Simulation summary

Ca2Ru3O8 (P1), Sb_Ru (site 2 of 3), 1 in every 6 substituted / DFT-PBEsol (remark: doubtful) / energy of substitution -1.80 eV
BaZnBiSb(100) (I4/mmm), d_slab = 9.1 Å / PET-OMAD-S (machine-learned potential) / surface energy σ 0.43 J/m2
Hf4AlC2Se (P-6m2), neutral Al vacancy, 32-atom cell, from the pure elements / DFT-r2SCAN / energy of formation 2.92 eV
MnPd14Ga (P4/mmm), Cd_Pd (site 2 of 5), 1 in every 28 substituted / AM05 (remark: doubtful) / cell spin magnetic moment 10.54 μ_B
Sb2SeTe2, sheet / LAK / electron affinity 4.36 eV
Hf4Bi7Sb (I-42m) / DFT-HSE06 / formation energy -0.17 eV per atom
CaTl3(111) (Pm-3m), d_slab = 11.0 Å / DFT-r2SCAN / WF 3.60 eV
CoRuAg3Cu3 (P2/m) / DFT-r2SCAN / density of states within about 0.4 eV of the Fermi energy 0.494 states/eV per atom / spin polarization near EF -15.32 % / largest local spin magnetic moment μ_spin 2.046 μ_B
NbV3Au2 (Amm2) / DFT (LDA) (remark: doubtful: it includes the strain energy of another functional's geometry) / ΔH_mix relative to Nb2Au (Fmmm) and V2Au (Fmmm) 17.08 meV atom⁻¹
SrBi2O6 (P-31m), Au_Bi, 1 in every 6 substituted / DFT-PBEsol / calculated largest gap near EF 1.347 eV / calculated gap between the highest occupied and lowest unoccupied levels 1.347 eV; vs experiment: undoped SrBi2O6 (PbSb2O6 type, P-31m): band gap 1.93 eV
GeS (P63mc), free-standing 2D crystal, 1 ML / DFT-HSE06 (remark: doubtful) / electron affinity 3.91 eV; vs experiment: GeS (Pnma): electron affinity 4.11 eV (photoemission ionisation energy minus band gap)
CuC4N6 (P42/mnm) / DFT-r2SCAN / total magnetic moment per atom 0.09 Bohr magnetons per atom
Au2CuIn2Sn (P-4m2), Pd_Cu, 1 in every 4 substituted / DFT-r2SCAN / density of states within about 0.4 eV of the Fermi energy 0.369 states/eV per atom
HfZr3SeTe7 (Pm), neutral Va_Te (site 4 of 7), supercell of 24 atoms / r²SCAN+D3(BJ) / density of states within about 0.4 eV of the Fermi energy 0.392 states/eV per atom
InGa3AlSb5(010) (Cm), d_slab = 8.8 Å / DFT-HSE06 / mean distance to the closest neighbouring atom 2.667 Å / vertical distance between the film's topmost and bottommost nuclei 7.318 Å / closest atom–atom distance 2.633 Å
KCuS (P63/mmc) / DFT-r2SCAN / lattice parameter along the a axis 3.959 Å / c lattice constant 9.491 Å
NbPd14Ag (P4/mmm), Fe_Pd (site 1 of 5), 1 in every 28 substituted / PBEsol+SOC / density of states within about 0.4 eV of the Fermi energy 1.037 states/eV per atom / cell spin magnetic moment 4.603 μ_B / largest local spin magnetic moment μ_spin 3.307 μ_B / magnitude of the largest atomic orbital magnetic moment 0.059 μ_B
VMo4(0001) (R-3m), d_slab = 13.4 Å / mBEEF (remark: doubtful: it includes the strain energy of another functional's geometry) / surface energy σ 3.20 J/m2
MgSn2As2, slab cut parallel to the (11-20) plane, slab thickness of about 8 Å, indexed in the ordered cell, Sn atoms nearest the surface replaced with Zn / DFT-HSE06 / calculated electronic band gap 0.39 eV
La2HfRh4Ge3 (P-4m2), neutral Va_Rh (site 2 of 3), 30-atom cell, chemical potentials of the pure elements / DFT-PBEsol / energy of formation 2.19 eV
NiCo2Ge2(11-20) (P-6m2), d_slab = 3.9 Å / r²SCAN+rVV10 (remark: not the ground state; doubtful) / spin polarization near EF -4.91 %
Li3SbNi2O6(010) (C2/m), d_slab = 8.9 Å / DFT-r2SCAN / electron affinity 3.51 eV
V8Pd (I4/mmm) / MACE-MPA-0 (machine-learned potential) / bulk modulus K 187 GPa
V5Mo4 (I4/mmm) / r²SCAN+SOC / density of states within about 0.4 eV of the Fermi energy 0.949 states/eV per atom